{"compound": "Be2 Cd2 S3 Se1", "space_group": "Pmm2, #25", "method": "DD-PBE0", "calculated direct gap Eg,dir [eV]": 2.956}
{"compound": "calcium yttrium sulfide (CaYS2)", "space_group": "P4/mmm, #123", "method": "r²SCAN", "ρ(300 K) [μΩ cm]": 18.2}
{"compound": "Cl1 H1 S1 Tl2", "space_group": "P4mm, #99", "method": "RPA@r²SCAN", "ΔEf [eV atom⁻¹]": -0.62}
{"compound": "P1 S1 Zr1", "space_group": "P4/nmm, #129", "method": "SG4", "ΔEf [eV atom⁻¹]": -1.38}
{"compound": "potassium lithium vanadium oxide (KLi2VO4)", "space_group": "I-42m, #121", "method": "HSE06", "ΔEf [eV atom⁻¹]": -2.33}
{"compound": "Sc3CoAl3Ge2", "space_group": "P-62m", "method": "r²SCAN+rVV10", "density of electronic states g(E) within roughly 0.2 eV on either side of the Fermi level [states/eV per atom]": 0.311}
{"compound": "cadmium gallium bismuth selenide (CdGaBiSe)", "space_group": "R3m, #160", "method": "PET-OMat-S (machine-learned potential)", "c44 [GPa]": 14.92, "polycrystalline Poisson's ratio ν (Hill average)": 0.299, "longitudinal sound velocity vl (polycrystalline) [km s⁻¹]": 3.149, "isotropic aggregate VS [km s⁻¹]": 1.687, "θD from the mean sound velocity [K]": 176.7}
{"compound": "B1 N1", "space_group": "F-43m, #216", "system": "uniaxially strained by +1.2% along [001]", "measured": "B1 N1 (hexagonal (h-B1 N1), P63/mmc): smallest direct gap = 6.45 eV (film, doped, 300 K, photocurrent excitation spectroscopy)", "method": "HISS", "calculated direct gap Eg,dir [eV]": 11.58, "energy relative to the unstrained structure [meV atom⁻¹]": 2.091, "stress along the uniaxial loading direction (positive for tension) [GPa]": 9.742}